Simulation summary

B1 gallium nitride, +2% uniaxial strain along [001] by GFN1-xTB (tight binding) -> volume per atom 11.1 Å³/atom; vs experimental value: unstrained GaN (P63mc): volume = 11.52 Å³/atom (diffraction)
cubic PtMoNbTi (space group F$\bar{4}$3m) by HSE06 -> volume per atom 15.9 Å³/atom
trigonal PtSn$_2$Se$_6$ (space group P$\bar{3}$1m) by LDA -> volume per atom 23.4 Å³/atom
monoclinic HgZnSeTe (space group Cm) by HISS -> volume per atom 28.5 Å³/atom
monoclinic NbTiSe$_4$ (space group P2/m), +2% biaxial strain in the (001) plane by r2SCAN+rVV10 -> volume per atom 22.7 Å³/atom
cubic calcium fluoride (space group Fm$\bar{3}$m) by rMS-RPBEl -> volume per atom 14.5 Å³/atom; vs experimental value: volume = 13.59 Å³/atom (diffraction)
orthorhombic VZrN$_2$ (space group Pmma) by PBEsol -> volume per atom 10.2 Å³/atom
tetragonal Al$_2$InScN$_4$ (space group P$\bar{4}$m2), at 7.5 GPa by r2SCAN -> volume per atom 12.1 Å³/atom
SrAu2Zn2 (space group Fmmm) by r2SCAN+rVV10 -> volume per atom 20.9 Å³/atom
rhombohedral sodium indate (space group R$\bar{3}$m) by PBEsol -> volume per atom 12.5 Å³/atom
Ga2AsSb (space group P3m1) by WC -> volume per atom 25.8 Å³/atom
chalcopyrite magnesium germanium phosphide by MACE-MPA-0 (machine-learned potential) -> volume per atom 22.3 Å³/atom